Mg2BeCd3S6 (P3m1) | PET-OMat-S (machine-learned potential) | bulk modulus 56 GPa
Mg4La2PtCd (Amm2) | PET-OMAD-S (machine-learned potential) | lowest optical phonon at the zone centre (negative if imaginary) -26.28 cm⁻¹
FePt6Ni (P4/mmm), +4.5% biaxial strain in the (001) plane | DFT (PBEsol) | density of states within about 0.4 eV of the Fermi level 1.299 states/eV per atom | spin polarisation near the Fermi level -15.45 % | largest spin moment on one atom 3.210 μB | mean in-plane stress, positive in tension 9.092 GPa
Ga2AlAs3 (Cm) | r2SCAN meta-GGA | computed smallest direct gap 1.133 eV
IrBi2 (C2/m) | DFT (PBEsol) (remark: without LO-TO splitting) | highest zone-center phonon frequency 162 cm⁻¹
Pb7SiC4 (P3m1) | r2SCAN+rVV10 | lattice constant a 3.614 Å | lattice constant c 25.42 Å | density 8.816 g/cm³ | mean distance to the nearest neighbour 2.187 Å | shortest distance from C to its first shell of neighbours 1.316 Å | longest distance from C to its first shell of neighbours 2.281 Å
Hf3Ge2 (P4/mbm), at 2.5 GPa | HSE03 | computed band gap 0.00 eV [measured: Hf3Ge2 (P4/mbm) at ambient pressure: band gap 0 eV (metallic, no gap)]
europium diselenide (Immm) | PBEsol+SOC | net magnetic moment 1.99 μB per atom [measured: EuSe2 (tetragonal, I4/mcm): saturation moment per atom 2.333 μB (single crystal, in a saturating field, 2 K, isothermal magnetisation)]
CuMn2Se4 (Fd-3m), parallel magnetic moments | DFT (PBEsol) | volume 18.4 Å³ per atom
HfSn2PtSe8 (P3m1) | r2SCAN+rVV10 | lattice constant a 3.778 Å | lattice constant c 24.17 Å | density 6.907 g/cm³ | mean distance to the nearest neighbour 2.651 Å
BaMgAg2As2O8 (P-3) | DFT (PBEsol) | shear modulus (Hill average) 35.73 GPa | Young's modulus (Hill average) 94.47 GPa | elastic constant C11 162.2 GPa | elastic constant C12 89.03 GPa | elastic constant C13 51.68 GPa
TaNb3As4 (P21/m), external pressure of 3 GPa | DFT (PBEsol) | lattice constant a 7.821 Å | lattice constant b 4.915 Å | lattice constant c 7.953 Å | density 9.080 g/cm³ | mean distance to the nearest neighbour 2.505 Å | mean distance from the As site to its first shell of neighbours 2.691 Å
Zr5Tl (Amm2) | r2SCAN meta-GGA | volume 23.2 Å³ per atom
Ti2Rh2CoCuAl2 (P-4m2) | r2SCAN meta-GGA | net magnetic moment 0.17 μB per atom
WIr5 (Amm2) | PET-MAD-S 1.6 (machine-learned potential) (remark: without LO-TO splitting) | highest zone-center phonon frequency 188 cm⁻¹
C10H6O6 (C2/c), at 1.5 GPa | HSE06+D3(BJ) | volume 9.3 Å³ per atom [measured: C10H6O6 (C2/c) at ambient pressure: volume 10.47 Å³/atom (296 K, diffraction)]
ZrNb2MoSi4 (R-3m) | PET-OMAD-S (machine-learned potential) | volume 16.7 Å³ per atom
MgIn2 (I4/mmm), +3% strain applied along the [110] axis | DFT-LDA | density of states within about 0.2 eV of the Fermi level 0.422 states/eV per atom | mean Fermi velocity 11.38 10⁵ m/s | energy relative to the unstrained cell 0.411 meV/atom | uniaxial stress, positive in tension 0.659 GPa
Co9InSn2 (P4/mmm) | PET-OMat-S (machine-learned potential) | lowest optical phonon at the zone centre (negative if imaginary) 46.94 cm⁻¹
Hf2ZrGe2 (P4/mbm) | r2SCAN meta-GGA | volume 19.0 Å³ per atom
Fe5Ir (Amm2) | SOGGA11 (remark: doubtful: the cell isn't fully relaxed) | net magnetic moment 0.01 μB per atom
ReSSe (P63mc) | rev-vdW-DF2 | lattice constant a 3.157 Å | lattice constant c 12.87 Å | density 8.886 g/cm³ | mean distance to the nearest neighbour 2.448 Å
α-rhombohedral elemental boron, +0.8% isotropic strain within the (11-20) plane | optB88-vdW | hole mass (harmonic mean over directions) 0.303 m_e [measured: unstrained B (β-rhombohedral, R-3m): hole mass 1.8 m_e]
Mg3Zr2TaZn3Sn3 (P-1), P-1-ordered, unlike-pair fraction 67% | HSE06 hybrid DFT | density of states within about 0.4 eV of the Fermi level 0.355 states/eV per atom